Relaxed structures from a DFT study of Nb on Ta's site in LiTaO3 (R3c)

They can include metastable forms and reference structures, such as a clean host or a free molecule. Learned potentials proposed many of the starting structures, and made any amorphous part.

A periodic cell (16 Li, 1 Nb, 48 O and 15 Ta atoms, charge -1, net moment 1 μB), relaxed in DD-RSH-CAM with forces of up to 0.22 eV/Å left:
80
Lattice="5.1374 -8.8982 0 -5.1374 -8.8982 0 -5.1374 -2.9661 -9.201" pbc="T T T"
Li -5.138 -11.849 -9.197
Li -7.68 -7.414 -9.19
Li -2.566 -7.422 -9.196
Li -5.119 -2.971 -9.151
Ta -5.138 -14.834 -8.473
Ta -7.704 -10.376 -8.491
Ta -2.558 -10.385 -8.471
Ta -5.124 -5.943 -8.489
O -4.187 -19.459 -7.562
O -4.13 -16.125 -7.51
O -6.766 -15.058 -7.517
O -1.632 -15.068 -7.516
O -4.52 -13.305 -7.513
O -6.688 -11.666 -7.511
O -1.548 -11.677 -7.521
O -4.188 -10.614 -7.513
O -1.951 -8.852 -7.512
O -7.079 -8.844 -7.516
O -4.119 -7.248 -7.518
O -4.507 -4.455 -7.534
Li -2.528 -13.347 -6.876
Li -5.136 -8.906 -6.896
Li 0.001 -8.915 -6.868
Li -2.578 -4.441 -6.893
Ta -2.563 -16.316 -6.186
Ta -5.138 -11.871 -6.175
Nb 0.049 -11.85 -6.211
Ta -2.568 -7.415 -6.178
O -3.574 -17.604 -5.212
O -3.196 -14.796 -5.215
O -6.149 -13.161 -5.213
O -1.052 -13.175 -5.156
O -3.526 -12.086 -5.203
O -5.746 -10.332 -5.219
O -0.654 -10.272 -5.173
O -3.578 -8.705 -5.207
O -6.078 -7.64 -5.207
O -0.95 -7.61 -5.206
O -3.189 -5.884 -5.223
O -3.492 -3.191 -5.216
Li -0.008 -14.812 -4.599
Li -2.557 -10.386 -4.576
Li 2.568 -10.375 -4.59
Li 0.013 -5.931 -4.563
Ta -2.524 -13.358 -3.909
Ta -5.139 -8.899 -3.879
Ta -0.024 -8.941 -3.915
Ta -2.576 -4.453 -3.882
O -1.626 -18.026 -2.915
O -1.56 -14.654 -2.884
O -4.205 -13.583 -2.92
O 0.936 -13.576 -2.918
O -1.97 -11.82 -2.893
O -4.131 -10.187 -2.91
O 1.018 -10.192 -2.905
O -1.637 -9.119 -2.883
O -4.521 -7.371 -2.916
O 0.601 -7.368 -2.921
O -1.568 -5.741 -2.92
O -1.956 -2.925 -2.916
Li -0.007 -11.866 -2.297
Li -2.553 -7.414 -2.277
Li 2.547 -7.422 -2.286
Li 0.011 -2.987 -2.295
Ta 0 -14.838 -1.576
Ta -2.561 -10.383 -1.583
Ta 2.569 -10.385 -1.58
Ta 0.03 -5.937 -1.612
O -1.001 -16.125 -0.603
O -0.604 -13.302 -0.616
O -3.584 -11.683 -0.618
O 1.556 -11.673 -0.609
O -0.94 -10.613 -0.602
O -3.179 -8.855 -0.613
O 1.964 -8.851 -0.616
O -1.01 -7.224 -0.624
O 1.64 -6.17 -0.609
O -3.494 -6.148 -0.632
O -0.616 -4.415 -0.628
O -0.947 -1.718 -0.616

A periodic cell (16 Li, 1 Nb, 48 O and 15 Ta atoms, charge +1, net moment 1 μB), relaxed in DD-RSH-CAM with forces of up to 0.17 eV/Å left:
80
Lattice="5.1374 -8.8982 0 -5.1374 -8.8982 0 -5.1374 -2.9661 -9.201" pbc="T T T"
Li -2.662 -16.361 -9.188
Li -7.673 -16.313 -9.182
Li -5.125 -11.877 -9.169
Ta -5.212 -6.086 -8.609
Ta -5.132 -14.817 -8.479
Ta -7.702 -10.4 -8.48
Ta -2.561 -10.383 -8.464
O -4.196 -19.586 -7.522
O -4.112 -16.117 -7.523
O -6.75 -15.064 -7.509
O -1.612 -15.061 -7.512
O -4.517 -13.295 -7.516
O -6.673 -11.675 -7.517
O -1.522 -11.665 -7.52
O -4.186 -10.608 -7.508
O -7.116 -8.864 -7.52
O -1.957 -8.84 -7.514
O -4.132 -7.198 -7.521
O -4.399 -4.481 -7.454
Li -5.132 -17.764 -6.929
Li -7.602 -13.351 -6.854
Li -2.536 -13.341 -6.908
Li -5.141 -8.91 -6.853
Ta -2.577 -16.322 -6.177
Ta -5.12 -11.852 -6.177
Ta -2.56 -7.406 -6.173
Nb -0.022 -11.787 -6.093
O -3.604 -17.607 -5.22
O -3.171 -14.782 -5.221
O -0.99 -13.153 -5.244
O -6.162 -13.136 -5.221
O -3.502 -12.094 -5.208
O -5.737 -10.328 -5.218
O -0.659 -10.312 -5.19
O -3.586 -8.687 -5.218
O -6.087 -7.652 -5.216
O -0.947 -7.63 -5.191
O -3.179 -5.856 -5.234
O -3.541 -3.157 -5.18
Li -5.142 -14.798 -4.638
Li -7.685 -10.362 -4.573
Li -5.133 -5.938 -4.59
Li -2.621 -10.366 -4.549
Ta -2.576 -13.349 -3.879
Ta -5.136 -8.885 -3.881
Ta -0.005 -8.887 -3.862
Ta -2.563 -4.445 -3.866
O -1.614 -18.029 -2.903
O -1.543 -14.63 -2.927
O -4.19 -13.58 -2.912
O 0.953 -13.569 -2.905
O -1.955 -11.817 -2.923
O -4.104 -10.179 -2.93
O 1.019 -10.168 -2.902
O -1.614 -9.115 -2.892
O -4.526 -7.36 -2.92
O 0.65 -7.365 -2.907
O -1.545 -5.741 -2.926
O -1.945 -2.913 -2.909
Li -5.115 -11.848 -2.41
Li -2.514 -16.318 -2.271
Li 0.003 -11.859 -2.271
Li -2.593 -7.414 -2.286
Ta 0 -14.813 -1.586
Ta -2.568 -10.394 -1.579
Ta 2.574 -10.379 -1.572
Ta 0.022 -6 -1.612
O -1.037 -16.099 -0.629
O -0.598 -13.29 -0.619
O -3.605 -11.685 -0.629
O 1.564 -11.666 -0.612
O -0.947 -10.615 -0.608
O -3.194 -8.875 -0.606
O 1.972 -8.847 -0.611
O -1.016 -7.238 -0.626
O -3.526 -6.189 -0.607
O 1.606 -6.148 -0.597
O -0.674 -4.437 -0.635
O -0.926 -1.689 -0.574
Li -0.037 -17.709 -0.099

A periodic cell (16 Li, 1 Nb, 48 O and 15 Ta atoms, charge +4), relaxed in DD-RSH-CAM with forces of up to 0.26 eV/Å left:
80
Lattice="5.1374 -8.8982 0 -5.1374 -8.8982 0 -5.1374 -2.9661 -9.201" pbc="T T T"
Li -2.698 -16.345 -9.152
Li -7.669 -16.235 -9.111
Li -5.095 -11.948 -9.128
Ta -5.201 -6.098 -8.583
Ta -5.15 -14.822 -8.492
Ta -7.633 -10.339 -8.511
Ta -2.645 -10.335 -8.545
O -4.248 -19.219 -7.495
O -4.051 -16.004 -7.466
O -6.735 -15.135 -7.478
O -4.616 -13.275 -7.487
O -1.661 -11.762 -7.468
O -4.217 -10.627 -7.499
O -1.912 -8.95 -7.469
O -7.09 -8.806 -7.506
O -4.108 -7.244 -7.494
O -1.549 -14.971 -7.422
O -6.782 -11.622 -7.422
O -4.42 -4.44 -7.319
Li -2.725 -13.425 -7.003
Li -5.121 -17.436 -6.871
Li -7.516 -13.407 -6.92
Li -5.145 -8.915 -6.857
Nb -0.167 -11.361 -6.489
Ta -5.151 -11.83 -6.158
Ta -2.588 -7.486 -6.173
Ta -2.501 -16.289 -6.148
O 0.266 -13.357 -5.985
O -3.969 -3.555 -5.364
O -3.57 -17.525 -5.168
O -3.069 -14.68 -5.19
O -6.238 -13.132 -5.212
O -3.518 -12.126 -5.163
O -5.767 -10.326 -5.178
O -3.566 -8.769 -5.177
O -0.902 -7.674 -5.228
O -6.035 -7.638 -5.172
Li -5.15 -14.841 -5.122
O -0.706 -10.32 -5.139
O -3.095 -5.997 -5.116
Li -2.606 -10.421 -4.478
Li -2.48 -19.028 -4.393
Li -4.994 -6.136 -4.412
Ta -5.11 -8.92 -3.88
Ta -0.007 -8.815 -3.825
Ta -2.517 -4.594 -3.792
Ta -2.806 -13.35 -3.716
O -2.054 -2.936 -2.987
O -1.589 -18.059 -2.864
O -1.581 -14.562 -2.929
O 0.918 -13.622 -2.935
O -1.985 -11.815 -2.932
O 1.023 -10.16 -2.944
O -4.567 -7.391 -2.867
O -4.34 -13.479 -2.757
O -4.128 -10.169 -2.825
O -1.605 -9.092 -2.849
O 0.665 -7.327 -2.843
O -1.588 -5.813 -2.787
Li -2.45 -16.35 -2.37
Li -0.018 -11.876 -2.385
Li -0.122 -2.838 -2.352
Li -2.678 -7.475 -2.293
Ta -0.019 -14.8 -1.552
Ta 2.516 -10.411 -1.572
Ta -2.551 -10.367 -1.535
Ta -0.011 -6.019 -1.542
Li -5.172 -8.916 -0.855
O -1.068 -16.132 -0.65
O -0.633 -13.304 -0.573
O 1.538 -11.699 -0.605
O -0.936 -10.594 -0.58
O 1.945 -8.88 -0.589
O -3.193 -8.836 -0.571
O -3.522 -6.162 -0.61
O -0.948 -1.784 -0.646
O -3.577 -11.616 -0.495
O -0.978 -7.281 -0.53
O 1.605 -6.108 -0.542
O -0.694 -4.488 -0.518

A periodic cell (16 Li, 48 O and 16 Ta atoms), relaxed in HSE06 with forces of up to 0.18 eV/Å left:
80
Lattice="5.1374 -8.8982 0 -5.1374 -8.8982 0 -5.1374 -2.9661 -9.201" pbc="T T T"
Li -7.699 -16.314 -9.196
Li -2.572 -16.314 -9.198
Li -5.135 -11.868 -9.197
Ta -5.144 -14.832 -8.507
Ta -7.719 -10.382 -8.49
Ta -2.57 -10.381 -8.495
Ta -5.146 -5.93 -8.495
O -4.207 -19.486 -7.529
O -4.129 -16.132 -7.539
O -6.777 -15.05 -7.544
O -1.64 -15.034 -7.531
O -4.516 -13.294 -7.547
O -6.711 -11.688 -7.527
O -1.569 -11.682 -7.52
O -4.205 -10.597 -7.537
O -7.083 -8.847 -7.541
O -1.936 -8.849 -7.54
O -4.135 -7.232 -7.53
O -4.516 -4.398 -7.54
Li -5.137 -17.788 -6.899
Li -2.582 -13.348 -6.905
Li -5.142 -8.901 -6.91
Li -2.569 -4.459 -6.896
Ta -2.574 -16.31 -6.198
Ta -5.141 -11.871 -6.201
Ta -0.002 -11.873 -6.193
Ta -2.569 -7.417 -6.199
O -3.578 -17.609 -5.233
O -3.202 -14.778 -5.238
O -6.14 -13.174 -5.229
O -1.006 -13.169 -5.226
O -3.508 -12.084 -5.235
O -5.768 -10.331 -5.245
O -0.622 -10.334 -5.235
O -3.573 -8.722 -5.236
O -6.072 -7.624 -5.236
O -0.933 -7.628 -5.234
O -3.187 -5.881 -5.245
O -3.502 -3.182 -5.232
Li -7.7 -10.376 -4.612
Li -2.576 -10.383 -4.604
Li -5.131 -5.941 -4.609
Li -0.002 -5.934 -4.562
Ta -2.58 -13.349 -3.888
Ta -5.143 -8.9 -3.908
Ta -0.01 -8.9 -3.897
Ta -2.572 -4.447 -3.896
O -1.636 -18.007 -2.935
O -1.571 -14.657 -2.929
O -4.206 -13.561 -2.929
O 0.932 -13.568 -2.937
O -1.948 -11.813 -2.94
O -4.138 -10.202 -2.931
O 1.008 -10.194 -2.931
O -1.641 -9.107 -2.935
O -4.511 -7.368 -2.94
O 0.615 -7.36 -2.937
O -1.564 -5.744 -2.925
O -1.936 -2.916 -2.94
Li -0.003 -11.868 -2.287
Li -2.578 -7.422 -2.289
Li 2.57 -7.421 -2.284
Li -0.006 -2.958 -2.286
Ta -0.003 -14.837 -1.602
Ta -2.572 -10.382 -1.6
Ta 2.564 -10.382 -1.602
Ta -0.003 -5.94 -1.587
O -1.002 -16.141 -0.632
O -0.626 -13.295 -0.648
O -3.576 -11.678 -0.63
O 1.561 -11.686 -0.638
O -0.935 -10.594 -0.637
O -3.199 -8.848 -0.642
O 1.951 -8.848 -0.639
O -1.01 -7.234 -0.625
O -3.509 -6.154 -0.633
O 1.637 -6.151 -0.63
O -0.622 -4.393 -0.632
O -0.933 -1.696 -0.636
Li -5.138 -8.9 -0.046

A periodic cell (16 Li, 48 O and 16 Ta atoms), relaxed in DD-RSH-CAM with forces of up to 0.14 eV/Å left:
80
Lattice="5.1374 -8.8982 0 -5.1374 -8.8982 0 -5.1374 -2.9661 -9.201" pbc="T T T"
Li -7.699 -16.309 -9.197
Li -2.573 -16.313 -9.199
Li -5.135 -11.868 -9.197
Ta -5.144 -14.828 -8.505
Ta -7.714 -10.379 -8.496
Ta -2.571 -10.38 -8.498
Ta -5.145 -5.927 -8.501
O -4.196 -19.497 -7.531
O -4.124 -16.112 -7.536
O -6.764 -15.059 -7.542
O -1.628 -15.052 -7.534
O -4.531 -13.295 -7.544
O -6.695 -11.665 -7.53
O -1.56 -11.665 -7.525
O -4.195 -10.61 -7.537
O -7.099 -8.846 -7.541
O -1.962 -8.845 -7.544
O -4.127 -7.211 -7.529
O -4.529 -4.393 -7.541
Li -5.141 -17.786 -6.904
Li -2.58 -13.348 -6.904
Li -5.142 -8.9 -6.917
Li -2.565 -4.454 -6.9
Ta -2.573 -16.312 -6.198
Ta -5.137 -11.868 -6.201
Ta -0.002 -11.868 -6.198
Ta -2.572 -7.412 -6.202
O -3.587 -17.597 -5.237
O -3.18 -14.782 -5.239
O -6.144 -13.151 -5.232
O -1.007 -13.151 -5.229
O -3.51 -12.095 -5.24
O -5.745 -10.331 -5.24
O -0.608 -10.332 -5.237
O -3.582 -8.7 -5.234
O -6.082 -7.64 -5.234
O -0.946 -7.641 -5.237
O -3.171 -5.876 -5.247
O -3.512 -3.191 -5.232
Li -7.697 -10.372 -4.612
Li -2.58 -10.382 -4.606
Li -5.129 -5.94 -4.607
Li -0.002 -5.933 -4.584
Ta -2.574 -13.347 -3.901
Ta -5.143 -8.897 -3.905
Ta -0.01 -8.894 -3.903
Ta -2.569 -4.441 -3.902
O -1.625 -18.017 -2.935
O -1.559 -14.634 -2.929
O -4.193 -13.575 -2.939
O 0.946 -13.577 -2.935
O -1.965 -11.813 -2.939
O -4.131 -10.182 -2.928
O 1.014 -10.176 -2.931
O -1.63 -9.122 -2.938
O -4.527 -7.367 -2.939
O 0.6 -7.36 -2.943
O -1.555 -5.726 -2.931
O -1.956 -2.913 -2.939
Li -0.004 -11.866 -2.294
Li -2.576 -7.419 -2.295
Li 2.573 -7.417 -2.293
Li -0.006 -2.959 -2.294
Ta 0 -14.834 -1.603
Ta -2.572 -10.378 -1.599
Ta 2.567 -10.378 -1.603
Ta -0.002 -5.935 -1.6
O -1.01 -16.121 -0.634
O -0.606 -13.296 -0.643
O -3.583 -11.661 -0.633
O 1.555 -11.666 -0.635
O -0.944 -10.607 -0.637
O -3.178 -8.845 -0.641
O 1.966 -8.846 -0.641
O -1.015 -7.215 -0.633
O -3.515 -6.164 -0.635
O 1.628 -6.163 -0.637
O -0.603 -4.391 -0.641
O -0.943 -1.706 -0.637
Li -5.136 -8.896 -0.035

A periodic cell (16 Li, 1 Nb, 48 O and 15 Ta atoms, charge -2, net moment 2 μB), relaxed in HSE06 with forces of up to 0.23 eV/Å left:
80
Lattice="5.1374 -8.8982 0 -5.1374 -8.8982 0 -5.1374 -2.9661 -9.201" pbc="T T T"
Li -7.663 -7.422 -9.191
Li -2.583 -7.444 -9.193
Li 0.006 -11.871 -9.11
Ta -5.145 -14.838 -8.472
Ta -7.699 -10.384 -8.485
Ta -2.587 -10.383 -8.479
Ta -5.122 -5.96 -8.489
O -4.2 -19.457 -7.567
O -4.45 -4.495 -7.559
O -4.144 -16.145 -7.506
O -1.641 -15.054 -7.508
O -6.78 -15.045 -7.513
O -4.502 -13.309 -7.514
O -6.698 -11.693 -7.505
O -1.622 -11.694 -7.533
O -4.227 -10.596 -7.515
O -1.929 -8.853 -7.513
O -7.067 -8.844 -7.51
O -4.128 -7.292 -7.514
Li -2.517 -13.35 -6.886
Li -5.144 -8.913 -6.908
Li -0.009 -8.962 -6.848
Li -2.599 -4.433 -6.838
Ta -2.574 -16.32 -6.178
Ta -5.135 -11.885 -6.17
Nb 0.026 -11.877 -6.246
Ta -2.571 -7.42 -6.174
O -3.574 -17.628 -5.214
O -3.231 -14.806 -5.209
O -6.106 -13.199 -5.206
O -3.506 -12.07 -5.205
O -5.77 -10.342 -5.213
O -3.574 -8.731 -5.201
O -6.075 -7.63 -5.201
O -0.944 -7.594 -5.201
O -3.212 -5.899 -5.217
O -3.391 -3.192 -5.18
O -1.046 -13.223 -5.145
O -0.691 -10.26 -5.121
Li 0.004 -14.802 -4.612
Li -2.547 -10.398 -4.573
Li 2.545 -10.399 -4.598
Li 0.002 -5.943 -4.518
Ta -2.523 -13.368 -3.905
Ta -0.049 -8.957 -3.909
Ta -5.145 -8.906 -3.879
Ta -2.597 -4.403 -3.9
O -1.636 -18.01 -2.909
O -1.586 -14.676 -2.868
O -4.221 -13.56 -2.921
O 0.915 -13.565 -2.915
O -1.954 -11.819 -2.9
O -4.144 -10.207 -2.907
O 1.011 -10.215 -2.896
O -1.659 -9.089 -2.854
O -4.511 -7.373 -2.914
O 0.631 -7.361 -2.916
O -1.566 -5.767 -2.926
O -1.912 -2.926 -2.871
Li -0.01 -11.87 -2.309
Li -2.538 -7.393 -2.26
Li 2.518 -7.42 -2.266
Li 0.015 -3.012 -2.271
Ta -0.003 -14.845 -1.574
Ta -2.571 -10.385 -1.578
Ta 2.57 -10.39 -1.576
Ta 0.001 -5.941 -1.641
O -0.992 -16.144 -0.598
O -0.625 -13.303 -0.614
O -3.578 -11.72 -0.636
O 1.559 -11.692 -0.599
O -0.94 -10.602 -0.597
O -3.216 -8.867 -0.603
O 1.932 -8.847 -0.628
O -1.016 -7.249 -0.626
O 1.635 -6.153 -0.62
O -3.493 -6.139 -0.628
O -0.644 -4.423 -0.631
O -0.944 -1.698 -0.595
Li -0.014 -8.871 -0.002

A periodic cell (16 Li, 1 Nb, 48 O and 15 Ta atoms, charge -2), relaxed in DD-RSH-CAM with forces of up to 0.20 eV/Å left:
80
Lattice="5.1374 -8.8982 0 -5.1374 -8.8982 0 -5.1374 -2.9661 -9.201" pbc="T T T"
Li -7.676 -7.423 -9.177
Li -5.11 -2.976 -9.142
Ta -5.142 -14.834 -8.479
Ta -7.709 -10.399 -8.512
Ta -2.565 -10.389 -8.476
Ta -5.113 -5.956 -8.508
O -4.189 -19.494 -7.563
O -4.151 -16.134 -7.509
O -6.77 -15.058 -7.512
O -1.657 -15.071 -7.507
O -4.516 -13.318 -7.502
O -6.69 -11.687 -7.506
O -1.578 -11.677 -7.521
O -4.197 -10.616 -7.51
O -7.109 -8.864 -7.478
O -1.944 -8.867 -7.501
O -4.112 -7.269 -7.515
O -4.582 -4.497 -7.453
Li -2.522 -13.358 -6.879
Li -5.148 -8.908 -6.915
Li 0.023 -8.944 -6.864
Li -2.603 -4.446 -6.899
Ta -2.547 -16.315 -6.215
Ta -5.145 -11.878 -6.179
Nb 0.049 -11.863 -6.22
Ta -2.573 -7.422 -6.181
O -3.574 -17.588 -5.183
O -3.201 -14.799 -5.207
O -6.143 -13.172 -5.204
O -3.537 -12.086 -5.201
O -5.755 -10.341 -5.213
O -0.632 -10.287 -5.174
O -3.576 -8.718 -5.2
O -6.068 -7.636 -5.201
O -0.957 -7.615 -5.208
O -3.193 -5.901 -5.211
O -3.469 -3.206 -5.212
O -1.047 -13.109 -5.091
Li -0.012 -14.792 -4.62
Li -2.542 -10.4 -4.568
Li 2.558 -10.372 -4.605
Li 0.024 -5.939 -4.55
Ta -2.532 -13.386 -3.925
Ta -5.142 -8.9 -3.88
Ta -0.012 -8.945 -3.936
Ta -2.578 -4.449 -3.885
O -1.63 -18.027 -2.911
O -1.564 -14.674 -2.881
O -4.229 -13.579 -2.903
O 0.933 -13.579 -2.911
O -2.013 -11.844 -2.851
O -4.151 -10.189 -2.906
O 1.019 -10.209 -2.905
O -1.65 -9.127 -2.89
O -4.518 -7.383 -2.902
O 0.575 -7.384 -2.878
O -1.584 -5.744 -2.915
O -1.952 -2.934 -2.901
Li -0.023 -11.869 -2.316
Li -2.537 -7.43 -2.264
Li 2.532 -7.427 -2.298
Li 0.021 -2.996 -2.279
Ta -0.006 -14.845 -1.58
Ta -2.545 -10.386 -1.613
Ta 2.563 -10.39 -1.583
Ta 0.031 -5.936 -1.626
O -1 -16.134 -0.596
O -0.615 -13.313 -0.608
O -3.581 -11.651 -0.572
O 1.559 -11.682 -0.6
O -0.929 -10.616 -0.6
O -3.189 -8.86 -0.606
O 1.953 -8.861 -0.615
O -1.013 -7.216 -0.6
O 1.64 -6.165 -0.605
O -3.511 -6.144 -0.626
O -0.632 -4.43 -0.604
O -0.957 -1.713 -0.611
Li -0.012 -8.874 -0.015
Li 2.562 -4.444 -0.005

A periodic cell (16 Li, 1 Nb, 48 O and 15 Ta atoms, charge -2, net moment 2 μB), relaxed in DD-RSH-CAM with forces of up to 0.11 eV/Å left:
80
Lattice="5.1374 -8.8982 0 -5.1374 -8.8982 0 -5.1374 -2.9661 -9.201" pbc="T T T"
Li 0.005 -11.873 -9.118
Ta -5.145 -14.838 -8.473
Ta -7.701 -10.38 -8.482
Ta -2.588 -10.384 -8.48
Ta -5.122 -5.958 -8.484
O -4.186 -19.464 -7.571
O -4.451 -4.505 -7.575
O -4.137 -16.128 -7.504
O -6.766 -15.058 -7.51
O -1.628 -15.067 -7.504
O -4.521 -13.312 -7.512
O -6.692 -11.674 -7.502
O -1.624 -11.676 -7.542
O -4.216 -10.608 -7.513
O -1.947 -8.854 -7.511
O -7.082 -8.846 -7.509
O -4.122 -7.277 -7.512
Li -2.513 -13.346 -6.897
Li -0.011 -8.966 -6.858
Li -5.144 -8.914 -6.919
Li -2.601 -4.432 -6.843
Ta -2.578 -16.319 -6.175
Ta -5.133 -11.885 -6.172
Nb 0.024 -11.883 -6.243
Ta -2.57 -7.42 -6.175
O -3.581 -17.61 -5.213
O -3.215 -14.811 -5.203
O -6.109 -13.182 -5.204
O -3.518 -12.083 -5.202
O -5.751 -10.346 -5.209
O -3.58 -8.714 -5.199
O -6.089 -7.645 -5.198
O -0.956 -7.604 -5.196
O -3.194 -5.903 -5.214
O -3.388 -3.209 -5.168
O -1.06 -13.221 -5.135
O -0.682 -10.249 -5.101
Li 0.006 -14.802 -4.622
Li -2.548 -10.399 -4.583
Li 2.543 -10.401 -4.611
Li -0.001 -5.943 -4.522
Ta -2.521 -13.364 -3.903
Ta -0.053 -8.958 -3.906
Ta -5.145 -8.905 -3.88
Ta -2.597 -4.403 -3.901
O -1.622 -18.023 -2.904
O -1.581 -14.657 -2.861
O -4.209 -13.576 -2.915
O 0.929 -13.578 -2.911
O -1.968 -11.82 -2.897
O -4.137 -10.189 -2.904
O 1.018 -10.198 -2.892
O -4.53 -7.375 -2.912
O 0.615 -7.36 -2.912
O -1.557 -5.75 -2.922
O -1.928 -2.93 -2.866
O -1.647 -9.1 -2.844
Li -0.01 -11.871 -2.32
Li -2.536 -7.389 -2.27
Li 2.515 -7.419 -2.273
Li 0.015 -3.015 -2.282
Ta -0.003 -14.846 -1.575
Ta -2.575 -10.386 -1.575
Ta 2.57 -10.389 -1.576
Ta -0.002 -5.943 -1.641
O -0.996 -16.127 -0.597
O -0.606 -13.307 -0.61
O -3.585 -11.708 -0.639
O 1.553 -11.674 -0.597
O -0.954 -10.616 -0.593
O -3.198 -8.872 -0.599
O 1.948 -8.851 -0.628
O -1.023 -7.232 -0.624
O -3.503 -6.153 -0.629
O 1.622 -6.167 -0.618
O -0.626 -4.427 -0.631
O -0.956 -1.712 -0.593
Li -0.015 -8.87 -0.012
Li -2.524 -4.457 -0.003
Li 2.552 -4.482 -0.003
